Simulation summary

HSEsol run on Hf₂PdSi₂ [Immm], P = 4.5 GPa finished: calculated band gap = 0.00 eV
PET-MAD-S 1.6 (machine-learned potential) run on AlNaS₂ [P-3m1] finished: energy of formation = -1.40 eV per atom
hybrid DFT (HSE06) run on InMgPt₂ [I4/mmm], biaxially strained by +3% in the (001) plane, cell otherwise fixed finished: lowest optical phonon at the zone centre (negative if imaginary) = 58.06 cm⁻¹
r²SCAN+D3(BJ) run on Bi₂O₄Sr [C2/m] finished: volume = 17.9 Å³ per atom
vdW-DF-cx run on CoIn₂ [I4/mcm] finished: volume = 18.2 Å³ per atom [lab value: CoIn2 (Fddd): volume 18.46 Å³/atom (diffraction)]
PET-MAD-S 1.6 (machine-learned potential) run on CsIrS₂ [P-3m1] finished: shear modulus (Hill average) = 36.49 GPa, Young's modulus (Hill average) = 93.43 GPa, elastic constant C11 = 135.6 GPa, elastic constant C12 = 47.63 GPa, elastic constant C13 = 38.27 GPa, elastic constant C33 = 120.8 GPa
Hartree-Fock run on PdS₃Si [C2/m], -1.5% strain applied along the [010] axis finished: calculated band gap = 9.52 eV
AM05 run on ordered Pd₃AuMg₁.₅Cd₀.₅ [I4mm] (remark: doubtful: it includes the strain energy of another functional's geometry) finished: energy of formation = -0.48 eV per atom
DFT (r2SCAN) run on ordered Pd₄Te₀.₅S₀.₅ [P-4], biaxially strained by -2.4% in the (001) plane, cell otherwise fixed finished: calculated band gap = 0.00 eV
r²SCAN+D3(BJ) run on CaMgVI6 [P312], +2% biaxial strain in the (0001) plane finished: net moment = 0.33 μB per atom
PBE0 run on AuFrS [Cmcm] finished: calculated band gap = 2.90 eV
DFT-PBEsol run on AlP [P42/mnm] finished: calculated band gap = 1.67 eV [lab value: AlP (zincblende, F-43m): band gap 2.45 eV (298 K, indirect)]
TM run on AlB2-type B₂Ti [P6/mmm] finished: volume = 8.4 Å³ per atom [lab value: volume 8.59 Å³/atom (diffraction)]
PET-OMAD-S (machine-learned potential) run on IrKS₂ [P6₃/mmc] finished: bulk modulus = 71 GPa
WC run on RhNiP [F-43m] finished: elastic constant C44 = 66.17 GPa, Poisson's ratio (Hill average) = 0.367, longitudinal speed of sound in a polycrystal = 6.213 km/s, transverse speed of sound in a polycrystal = 2.844 km/s, elastic Debye temperature = 406.8 K
GW (G0W0 from PBEsol) run on N₉Sb [R-3] finished: calculated smallest direct gap = 4.524 eV
HSE06+BSE run on NiAs-type MgS finished: refractive index at 589 nm with excitons = 2.504 [lab value: MgS (Fm-3m): refractive index 2.271 (at 589 nm, 298 K)]
DFT (r2SCAN) run on SiSn [P-6m2] finished: lowest optical phonon at the zone centre (negative if imaginary) = 50.84 cm⁻¹, mean lattice thermal conductivity at 300 K = 60.08 W/(m K), lattice thermal conductivity across the c axis at 300 K = 65.97 W/(m K), lattice thermal conductivity along the c axis at 300 K = 48.29 W/(m K), mean lattice thermal conductivity at 300 K with a single isotope of each element = 70.43 W/(m K)
optB86b-vdW run on MnSn₂ [Pnnm] (remark: not the ground state) finished: net moment = 0.91 μB per atom
MS1 run on PtRh [P4/nmm] finished: density of states within about 0.2 eV of the Fermi level = 1.389 states/eV per atom, mean Fermi velocity = 3.931 10⁵ m/s
DFT (r2SCAN) run on CdPRb [P6₃/mmc] finished: volume = 30.1 Å³ per atom
vdW-DF3-opt1 run on Cu₂HfSe₄Zn [I-42m] finished: calculated smallest direct gap = 0.904 eV
PET-OMat-S (machine-learned potential) run on ordered Ba₀.₅Ca₀.₅N₂ [C2] (remark: without LO-TO splitting) finished: top optical phonon = 1594 cm⁻¹
DFT-PBEsol run on D022 MoNi3 [I4/mmm] finished: bulk modulus = 260 GPa